How well do first-principles methods describe YPt2Si2 (P4/nmm)?

Band gap: calculated: r2SCAN meta-GGA 0.00 eV; rev-vdW-DF2 0.00 eV; DFT (PBEsol) 0.00 eV; DFT-LDA 0.00 eV; SCAN 0.00 eV; WC 0.00 eV; r2SCAN+rVV10 0.00 eV; DFT (PBE) 0.00 eV | measured: 0 eV (a metal, no gap)